Calculated properties

formula & symmetry & system & functional & calculated smallest direct gap [eV] & observed \\
\hline
hexagonal BaGaBO₃Cl₂ & P6₃/m & - & vdW-DF & 4.504 & - \\
orthorhombic ditantalum pentoxide (Ta₂O₅) & Pmmn & +0.75% biaxial strain in the (001) plane & HSE06 & 4.198 & unstrained Ta2O5 (Amm2): band gap = 4.0 eV (powder, diffuse reflectance) \\
cubic Mg₂OsH₆ & Fm3̄m & +3% biaxial strain in the (111) plane, other dimensions held & LDA (VWN) & 3.111 & - \\
monoclinic BaGa₂As₂ & P2₁/c & +2.4% biaxial strain in the (001) plane & PBE+D3(BJ) & 1.263 & - \\